Computed values

HSE06 hybrid DFT predicts that Li4Ca3Si2N6 (C2/m) has a calculated band-gap energy of 3.52 eV.

HSE06 hybrid DFT gives KBr2 (I4/mmm, No. 139) a calculated min. direct gap of 2.66 eV.

r2SCAN meta-GGA gives Cu2BaKTe4 (I4mm, No. 107) a volume per atom of 29.5 Å³ per atom.

r2SCAN meta-GGA predicts that ZrZn3 (P63/mmc) has a net magnetic moment μ of 0.00 μ_B/atom.

r2SCAN+rVV10 gives Zn4KAs3 (R-3m, No. 166) a net magnetic moment μ of 0.00 μ_B/atom.

r2SCAN meta-GGA gives AlCrVO7 (P1) a volume per atom of 12.4 Å³ per atom.

r2SCAN+rVV10 gives spinel cadmium indium selenide (Fd-3m, No. 227) a modulus of rigidity of 19 GPa and a Young's modulus of elasticity of 51 GPa.

DD-r2SCANH with spin-orbit coupling gives BaCu2Te2 (Pnma) a bandgap difference (lowest direct − fundamental, DD-r2SCANH) of 0.00 eV.

DFT (PBEsol) predicts that NiAg2O2 (R-3m, No. 166) has a density of 8.68 g/cm³ and a density of states at the Fermi level of 0.59 per eV per atom.

LAK predicts that BaNaP (P-62m, No. 189) has a volume per atom of 28.8 Å³ per atom. Experiment gives it a volume of 28.37 Å³/atom (diffraction).

r2SCAN+D4 gives Lu(OH)3 (lutetium hydroxide) (Pm, No. 6) a density of 5.50 g/cm³ and an energy above the lowest-energy combination of other phases of 53 meV/atom.

evGW0 from r2SCAN predicts that chalcopyrite BeSiAs2 has a minimum vertical QP gap in eigenvalue-only self-consistent GW with fixed W (evGW0) of 2.01 eV.

r2SCAN meta-GGA gives Al6Li3O8 (P-3m1, No. 164) a calculated band-gap energy of 0.00 eV.

r2SCAN+rVV10 gives Hf4As3Te2 (R3m, No. 160) a density of 9.57 g/cm³, an energy above the lowest-energy combination of other phases of 7 meV/atom, a cohesion energy of 5.65 eV atom⁻¹ and a density of states at the Fermi level of 0.34 per eV per atom.

r2SCANh gives NiCuNa2O4 (P-1, No. 2) an E_g (r2SCANh) of 1.44 eV.

r2SCAN+rVV10 predicts that CrAgCsF6 (Imma, No. 74) has a net magnetic moment μ of 0.22 μ_B/atom.